Computed values

| Crystal | Space group | Functional | Remark | Result | experiment |
|---|---|---|---|---|---|
| orthoferrite FeO₃Y | - | RPBE | - | atomic volume 12 A^3/atom | volume = 11.19 Å³/atom (diffraction) |
| rutile F₂Ni | - | PBE+U | - | isotropic shear modulus 41.5 GPa; E_iso 110 GPa; isotropic Poisson's ratio 0.323; elastic constant C11 126 GPa; elastic constant C12 91.4 GPa; elastic constant C13 77.7 GPa | shear modulus = 45.9 GPa (rutile, 300 K, Hill average from single-crystal elastic constants, ultrasonic pulse), Poisson's ratio = 0.331 (rutile, 300 K, Hill average from single-crystal elastic constants, ultrasonic pulse), C11 = 145 GPa (300 K, ultrasonic pulse superposition), C12 = 110.4 GPa (300 K, ultrasonic pulse superposition), C13 = 90.9 GPa (300 K, ultrasonic pulse superposition) |
| B2 AlRu | Pm3̄m | LDA | - | isotropic shear modulus 119 GPa; E_iso 304 GPa; isotropic Poisson's ratio 0.283; elastic constant C11 359 GPa; elastic constant C12 171 GPa; elastic constant C13 171 GPa | shear modulus = 106 GPa (polycrystal, experimental column of Table 8), Young's modulus = 267 GPa, Poisson's ratio = 0.28 (polycrystal, experimental column of Table 8) |
| cubic BP | - | PBE+D3 | - | unit-cell edge length a 4.508 Å | a = 4.538 Å (zincblende, 298 K) |
| Os₂Si₃ | Pbcn | PET-OMat (a learned potential that was trained on PBE), at its own relaxed structure and not DFT's | - | atomic volume 14 A^3/atom | volume = 13.74 Å³/atom (diffraction) |
| AgTaO3 | R3c | optB88-vdW | - | atomic volume 12 A^3/atom | volume = 12.10 Å³/atom (diffraction) |
| rutile F₂Mn | - | PBEsol+U | of the electrons alone, at long wavelengths, on the crystal relaxed again in that | index of refraction 1.58; linear birefringence 0.0319 | refractive index = 1.476 (rutile, single crystal), size of the birefringence = 0.029 (at 632 nm) |
| chalcopyrite AlCuS₂ | - | OFR2 | - | unit-cell edge length a 5.270 Å; lattice parameter c 10.453 Å | a = 5.323, c = 10.44 Å (chalcopyrite, 298 K) |
| alpha-Mg₃Sb₂ | - | r2SCAN, corrected for spin-orbit coupling | - | ΔHf -0.5 eV atom⁻¹ | formation enthalpy = -71.74 kcal/mol (α, 298 K) |
| Mn5Si3-type Zr5Si3 | P63/mcm | HSE06+D3 | - | unit-cell edge length a 7.860 Å; lattice parameter c 5.449 Å | a = 7.89, c = 5.56 Å (D8_8) |
| rock-salt NaBr | Fm-3m | r2SCAN | - | computed minimum direct band gap 4.98 eV | band gap = 7.5 eV (NaCl structure, approximate value) |
| orthorhombic SbZn | - | RPBE | - | bulk modulus K 41 GPa | bulk modulus = 54.75 GPa (single crystal, 300 K, Hill average of ultrasonic elastic constants) |
| L12 PbPd₃ | - | MS2 | - | unit-cell edge length a 4.036 Å | a = 4.022 Å (ordered Cu3Au type) |
| HLiO | P4/nmm | revPBE+D3 | - | atomic volume 8 A^3/atom | volume = 9.08 Å³/atom (diffraction) |
| β-Ga2O3 | C2/m | r2SCAN+rVV10 | - | static dielectric constant κ 11 | static permittivity = 10.2 |
| xenotime HoO₄P | - | optB86b-vdW | without LO-TO splitting | top zone-centre optical mode 1030 cm⁻¹ | highest zone-centre phonon = 1055 cm⁻¹ (295 K, micro-Raman) |